## NaRuBiSbO6 (space group R3), -1.2% biaxial strain in the (0001) plane
PBEsol results
volume: 13.0 Å³ per atom

## Ba2BiTaO6 (space group C2/m), +1.5% uniaxial strain along [001]
PBEsol results
calculated smallest direct gap: 2.304 eV
measured: Ba2BiTaO6 (R-3): band gap = 3.2 eV (film, 40 nm, optical absorption)

## powellite (CaMoO4), +2.25% shear strain between [110] and [001]
vdW-DF2 results
mean electron mass: 2.62 electron masses

## Mo2Ge3 (space group C2/m)
PET-OMat-S (machine-learned potential) results
volume: 15.6 Å³ per atom

## Cd5HgS3Se3 (space group P3m1)
rev-vdW-DF2 results
energy of formation: -0.58 eV per atom

## Pb2HgSnTe4 (space group P2/m)
HSE06 results
calculated band gap: 0.00 eV

## CrPd3Rh5 (space group Imm2)
r2SCAN results
remark: doubtful
volume: 14.1 Å³ per atom

## Rb2Na2Li2SbP (space group Pm)
PET-MAD-S 1.6+D3(BJ) (machine-learned potential) results
lowest optical phonon at the zone centre (negative if imaginary): 52.57 cm⁻¹

## SnPtO4 (space group Cmmm), +1.5% biaxial strain in the (100) plane, other dimensions held
r2SCAN results
energy relative to the unstrained cell: 9.720 meV/atom
mean in-plane stress, positive in tension: 8.647 GPa

## LaY2RhPd2Al3 (space group Amm2), +1.5% uniaxial strain along [001]
r2SCAN results
density of states within about 0.2 eV of the Fermi level: 0.650 states/eV per atom

## Hg3Be5S7Se (space group P3m1)
PET-MAD-S 1.6+D3(BJ) (machine-learned potential) results
volume: 18.3 Å³ per atom

## Pb4SnS4Te (space group I4mm), +1% uniaxial strain along [100], other dimensions held
PBEsol results
mean electron mass: 0.18 electron masses